Calculated properties

Mo2ReS8W [P3m1, No. 156] by revTPSS → density of states within about 0.4 eV of the Fermi energy 0.246 states/eV per atom, spin polarization near the Fermi level 15.36 %, largest on-site spin moment 0.350 μB
orthorhombic Ag2SO4 [Fddd] by r2SCAN+D4 → harmonic average of the effective mass of holes over crystal directions 1.307 mₑ
tetragonal Sr$_{2}$FeTaO$_{6}$ [P4/mmm], +1.6% strain along [100], no Poisson relaxation by SevenNet-0 (machine-learned potential) → strain energy 3.108 meV per atom, stress along the uniaxial loading direction (positive for tension) 4.646 GPa
monoclinic HfVSe$_{4}$ [Pc], +0.75% isotropic strain within the (001) plane by PBEsol → magnetization M 0.17 μ_B/atom
trigonal CrNbHfN$_{3}$ [P3m1] by PET-OMat-S (machine-learned potential) (remark: not the ground state) → bulk modulus K 229 GPa
clinopyroxene magnesium metagermanate [C2/c], uniaxially strained by +1.2% along [001] by HSE06@PBE → calculated lowest direct bandgap 4.611 eV; vs measured: unstrained MgGeO3 (Pbca): optical gap 5.68 eV (polycrystal, 295 K, diffuse reflectance)
delafossite copper aluminum dioxide [R$\bar{3}$m], +1.6% isotropic strain within the (0001) plane by r2SCAN (remark: doubtful) → harmonic average of the effective mass of holes over crystal directions 3.066 mₑ; vs measured: unstrained CuAlO2 (delafossite 3R, R-3m): hole mass 0.9 m_e (single crystal, in the basal plane, 300 K, ARPES)
tetragonal Cd$_{2}$SeTe [P$\bar{4}$m2] by PBEsol → relative energy E$_{rel}$ (reference: P$\bar{3}$m1 structure) -105.0 meV per atom
wurtzite aluminium antimonide, +2% isotropic strain within the (10$\bar{1}$0) plane by PET-OMat-S (machine-learned potential) → strain energy 7.155 meV per atom, mean in-plane stress σ$_{∥}$ (positive = tensile) 1.841 GPa
Zn5S4Se [R3m] by PBEsol → cell volume per atom 19.8 Å³/atom
monoclinic Mn$_{2}$Rh$_{2}$SbIn$_{3}$ [Pm], in the Mn$_{2}$Rh$_{2}$SbBi$_{3}$ lattice by PBE → magnetization M 0.00 μ_B/atom
rhombohedral GaB$_{12}$C$_{2}$ [R$\bar{3}$m], uniaxially strained by +2.4% along [0001] by PBEsol → strain energy 5.838 meV per atom, stress along the uniaxial loading direction (positive for tension) 10.29 GPa
hexagonal Ce$_{2}$NiSi$_{3}$ [P$\bar{6}$m2], uniaxially strained by +3% along [11$\bar{2}$0] by revTPSS (remark: doubtful) → density of states within about 0.2 eV of the Fermi energy 0.962 states/eV per atom
orthorhombic lithium metagermanate (Li$_{2}$GeO$_{3}$) [Cmc2$_{1}$] by HSE06@PBE → calculated band-gap energy 5.57 eV; vs measured: optical gap 6.0 eV
cubic HgAg$_{3}$ [Pm$\bar{3}$m], in the HgTi$_{3}$ lattice by r2SCAN → calculated band-gap energy 0.00 eV
NaFeMnO4 [Imma], +0.75% uniaxial strain along [001] by PET-OMat-S (machine-learned potential) → cell volume per atom 11.6 Å³/atom